Computed values

ordered W0.5Mo0.5Rh in Cmmm was studied in DFT (LDA), where its theoretical band-gap energy equals 0.00 eV.
magnesium orthosilicate (Mg2SiO4) in P-3m1 was studied in DFT-HSE06, where its theoretical band-gap energy equals 6.67 eV. In experiments on Mg2SiO4 (forsterite, Pnma), the band gap is 8.8 eV.
AlGaTe3 in Cmc21 was studied in HSE06+D3(BJ), where its theoretical band-gap energy equals 1.14 eV.
Within GW (G₀W₀@r2SCAN), SrPbSb2O4Cl2 in Amm2 is found to have a theoretical band-gap energy of 4.01 eV.
Within DFT-HSE06, wurtzite magnesium telluride (-3% strain along the [11-20] axis, no transverse cell relaxation) is found to have a theoretical band-gap energy of 3.35 eV. In experiments on unstrained MgTe (β, wurtzite, P63mc), the band gap is 3.49 eV (direct).
LiAuGe2 in P-6m2 was studied in DFT (LDA), where its theoretical band-gap energy equals 0.00 eV.
Al7Ag in P4/mmm was studied in HSEsol, where its theoretical band-gap energy equals 0.00 eV.
Au5Pt in Cmmm ((100)-plane biaxial strain: -2.4%) was studied in AM05, where its theoretical band-gap energy equals 0.00 eV.
Within DFT-PBEsol, BiPtBaO6 in P312 (uniaxial strain ∥ [11-20]: -0.5%) is found to have a theoretical band-gap energy of 0.00 eV.
NbCs2O3F in I4mm (constrained to the Rb2NbO3F lattice) was studied in DFT-HSE06, where its theoretical band-gap energy equals 3.01 eV.
Within DFT-HSE06, K2PI5 in I4mm is found to have a theoretical band-gap energy of 2.46 eV.
VTaC2 in Pmmn was studied in DFT-r2SCAN, where its theoretical band-gap energy equals 0.00 eV.
carbon disulfide (CS2) in Pa-3 was studied in DD-r2SCANH, where its theoretical band-gap energy equals 6.20 eV.
Within HSE12, ordered Cd0.5Hg0.5S0.5Te0.5 in Cm (strained +3.6% in shear between [010] and [001]) is found to have a theoretical band-gap energy of 0.90 eV.
Within DFT-HSE06, orthorhombic germanium monosulfide in Pnma is found to have a theoretical band-gap energy of 1.69 eV. Measurements on GeS (Pnma) find a band gap of 1.59 eV (single crystal, room-temperature absorption).
ordered RbCl0.25Br0.75 in Pm-3m (uniaxial strain ∥ [110]: +1.2%) was studied in DFT-HSE06, where its theoretical band-gap energy equals 5.50 eV.
Within DFT-HSE06, In2Al4P3Bi3 in P3m1 (constrained to the In2Al4P3Sb3 lattice) is found to have a theoretical band-gap energy of 0.00 eV.
BiGaK2O4 in P2/m was studied in DFT-r2SCAN, where its theoretical band-gap energy equals 1.67 eV.
RhKSe2 in R3m ((0001)-plane biaxial strain: -1.5%) was studied in DFT-HSE06, where its theoretical band-gap energy equals 1.78 eV.
Within HSE06+D3(BJ), TeSe3O8 in Ama2 (uniaxial strain ∥ [010]: -3%) is found to have a theoretical band-gap energy of 4.62 eV.
cesium magnesium bromide (CsMgBr3) in P63/mmc (constrained to the CsMgI3 lattice) was studied in B3LYP, where its theoretical band-gap energy equals 5.07 eV.
Within DD-r2SCANH, ordered Zn0.5Cd0.5AlBr4 in P1 is found to have a theoretical band-gap energy of 4.86 eV.
Within DFT-HSE06, TiAu4Zn3 in P4/mmm is found to have a theoretical band-gap energy of 0.00 eV.
CaLaNO in R3m was studied in DFT-HSE06, where its theoretical band-gap energy equals 2.90 eV.
bismuth oxysulfide (Bi2O2S) in P-3m1 ((0001)-plane biaxial strain: -2%) was studied in DFT-HSE06, where its theoretical band-gap energy equals 2.36 eV.
Within DFT-HSE06, CuAgSb2S4 in I-42m is found to have a theoretical band-gap energy of 0.00 eV.
Within HISS, CdAg5 in F-43m is found to have a theoretical band-gap energy of 0.00 eV.
CuSrSi in I41md was studied in r2SCAN+SOC, where its theoretical band-gap energy equals 0.00 eV.
Within DFT-HSE06, TlNaS2 in P-6m2 is found to have a theoretical band-gap energy of 0.86 eV.
Al3Ir3TiHf2Mg3 in Imm2 (+1.5% equibiaxial strain in (001), other strain components zero) was studied in DFT (LDA), where its theoretical band-gap energy equals 0.90 eV.
Within DFT-PBEsol, ordered Ga0.75Al0.25P in P-4m2 is found to have a theoretical band-gap energy of 1.46 eV.
Within revTPSS, RhHfP in P-62m is found to have a theoretical band-gap energy of 0.00 eV.